DFT results

trigonal SrMg2P2(11-20) surface [P-3m1], slab thickness = 12.8 Å / mBEEF / ionization potential (IP): 4.67 eV
monoclinic BaFeN3(010) surface [C2/m], slab thickness = 8.9 Å / GGA-PBEsol / work function: 2.79 eV
tetragonal Ru2ZnAl3 [P4/mmm], lithium substitutional on zinc (LiZn), sublattice concentration 1/4 / r²SCAN / substitution energy E_sub: -0.06 eV
tetragonal TiRuAgAl(100) surface [I-4m2], slab thickness = 5.6 Å / PET-OMAD-S (machine-learned potential) / surface energy: 2.03 J m⁻²
roterbärite (CuPdBiSe3), (001) surface, slab thickness = 13.3 Å / rMS-RPBEl / computed band gap Eg: 0.71 eV
Tl2TeS3 [Pnma], Zn substituting for Tl, 1 in 8 / GGA-PBEsol / computed widest gap in the density of states around EF: 0.418 eV / computed energy of the lowest unoccupied state relative to the highest occupied state: 0.000 eV [observed: undoped Tl2TeS3 (Pnma): smallest direct gap = 1.61 eV (UV/Vis/NIR absorption)]
tetragonal Fe4Pt4Ni(100) surface [I4/mmm], slab thickness = 16.1 Å / HSE / net magnetization: 1.72 μB/atom
HfTe5, neutral Te vacancy (site 3 of 5) in a sheet, 30-atom cell, Hf-rich / r²SCAN / formation energy: 0.56 eV
Ca2Ag, (10-10) film, about 7 Å thick / HSE / DOS near EF (about ±0.2 eV): 0.726 states/eV per atom
hexagonal IrAl2 [P-62m] / PET-OMAD-S (machine-learned potential) / C44: 72.62 GPa / isotropic Poisson ratio (VRH): 0.307 / longitudinal wave velocity of the polycrystalline aggregate: 5.393 km/s / S-wave velocity of the polycrystalline material: 2.845 km/s / ΘD (elastic): 390.0 K
monoclinic Zr3Ni2Si4 [C2/m], niobium substitutional on zirconium (NbZr) (13-fold site), sublattice concentration 1/9 / r²SCAN / lattice constant a: 9.716 Å / b: 3.890 Å / cell parameter along the c axis: 7.632 Å / average of the 13 shortest interatomic distances from the doping site: 2.837 Å / relative change in mean atomic volume: -1.156 %
Ti2WMoC3 [P1], Sc substituting for Ti (site 2 of 2), 1 in 8 / BEEF-vdW (remark: doubtful: it includes the strain energy of another functional's geometry) / substitution energy E_sub: 0.59 eV
SrZnCl4 [I41/a] / SevenNet-0 (machine-learned potential) / C44: 11.84 GPa / isotropic Poisson ratio (VRH): 0.326 / longitudinal wave velocity of the polycrystalline aggregate: 4.020 km/s / S-wave velocity of the polycrystalline material: 2.042 km/s / ΘD (elastic): 228.5 K
tetragonal Ir5Ge7 [I4mm], neutral iridium on the germanium site (IrGe) (site 3 of 3), 36 atoms per supercell / r²SCAN / average outward displacement of the defect's nearest neighbors: 0.131 Å / maximum atomic displacement in the host lattice: 0.261 Å
Cd3Zn2S2Te3 [R3m], (11-20) surface, 4.3 Å film / HSE / surface energy: 0.14 J m⁻²
TaCo2Ni, (100)-cut slab, thickness ≈ 9 Å, Ir substituted for the outermost Co / r²SCAN / DOS near EF (about ±0.2 eV): 0.669 states/eV per atom / spin polarisation in the vicinity of the Fermi level: -22.94 % / largest on-site spin moment: 1.676 Bohr magnetons
trigonal Ti2As [P31m], molybdenum substitutional on titanium (MoTi) (11-fold site), sublattice concentration 1/18 / OFR2 / DOS near EF (about ±0.4 eV): 0.835 states/eV per atom
monoclinic CrGaF4 [C2/c], zinc substitutional on gallium (ZnGa), sublattice concentration 1/6 / HSE (remark: doubtful: it includes the strain energy of another functional's geometry) / substitution energy E_sub: 0.87 eV
rhombohedral LiLuTe2(11-20) surface [R-3m], slab thickness = 18.9 Å / HISS+SOC / ionization potential (IP): 5.25 eV
orthorhombic TiCo2NiSi2(100) surface [Pmn21], slab thickness = 7.2 Å / r²SCAN / computed band gap Eg: 0.00 eV
CoPtNi3 [I4mm], (110) surface, 3.6 Å film / GGA-PBEsol / net magnetization: 0.91 μB/atom
rhombohedral Al2B2P3Sb(11-20) surface [R3m], slab thickness = 7.3 Å / HSE / computed band gap Eg: 1.23 eV
monoclinic Sr3Al2Ge4 [C2/m], zinc substitutional on aluminum (ZnAl), sublattice concentration 1/6 / r2SCAN+SOC (remark: doubtful: it includes the strain energy of another functional's geometry) / substitution energy E_sub: 0.28 eV
SrH2PbO2Br2 [Cm], (010) surface, 10.1 Å film / r²SCAN / ionization potential (IP): 5.75 eV